DFT results

crystal & space group & case & experiment & method & remark & result \\
\hline
A15 Ti$_{3}$Ir & - & -3% biaxial strain in (111), no Poisson relaxation & - & r²SCAN & - & density of states within about 0.2 eV of the Fermi level 1.148 states/eV per atom; energy relative to the unstrained cell 37.44 meV/atom; mean in-plane stress, positive in tension -13.10 GPa \\
LuRh$_{2}$As$_{2}$ & P4/nmm, #129 & - & - & SCAN & - & density of states within about 0.2 eV of the Fermi level 0.434 states/eV per atom \\
Zr$_{4}$N$_{4}$SO & Cm, #8 & - & - & SevenNet-0+D3(BJ) (machine-learned potential) & without LO-TO splitting & top optical phonon 694 cm⁻¹ \\
GaSb (gallium antimonide) & Pa$\bar{3}$, #205 & P = 2 GPa & - & PET-OMAD-S (machine-learned potential) & - & enthalpy relative to the R-3m structure -146.2 meV/atom \\
AuGaSeTe & - & ultrathin sheet & - & HSE06 & doubtful: this k-mesh is coarse for a metal & work function 5.4 eV \\
CsCl-type RhIn & Pm-3m & - & - & r²SCAN & - & bulk modulus 172 GPa \\
In4GaPAs4 & I4mm & - & - & PBEsol & - & volume 22 Å³ per atom \\
CsCl-type YZn & - & - & volume = 22.90 Å³/atom (diffraction) & revPBE & - & volume 23 Å³ per atom \\
WTaAl$_{6}$ & C2/m, #12 & - & - & WC & - & calculated band gap 0.0 eV \\
Ba$_{3}$Sn$_{2}$RuO$_{9}$ & P$\bar{3}$m1, #164 & - & - & SevenNet-l3i5 (machine-learned potential) & - & volume 14 Å³ per atom \\
GeBiGaTe$_{4}$ & P2, #3 & - & - & PBE & - & mean distance from the Ga site to its 6 nearest neighbours 3.134 Å \\
Ti$_{2}$SnSiO$_{8}$ & Pmmm, #47 & - & - & PBE & doubtful: it includes the strain energy of another functional's geometry & energy of formation -2.4 eV per atom \\
MgCdSe2 & P3m1 & - & - & PBE & - & lowest optical phonon at the zone centre (negative if imaginary) 44.90 cm⁻¹; mean electronic relative permittivity 5.843; long-wavelength refractive index (mean over directions) 2.417 \\
ZrGeO$_{4}$ (zirconium germanate) & Cmmm, #65 & +3% axial strain along [100] at fixed cross-section & - & HSE06@PBE & - & calculated band gap 3.0 eV \\
Zr$_{3}$GeO$_{8}$ & Cm, #8 & - & - & SevenNet-0 (machine-learned potential) & - & lowest optical phonon at the zone centre (negative if imaginary) -85.14 cm⁻¹ \\
Hf$_{4}$N$_{3}$ & I4/mmm, #139 & +1% (001) biaxial strain & - & r²SCAN+D3(BJ) & - & volume 13 Å³ per atom \\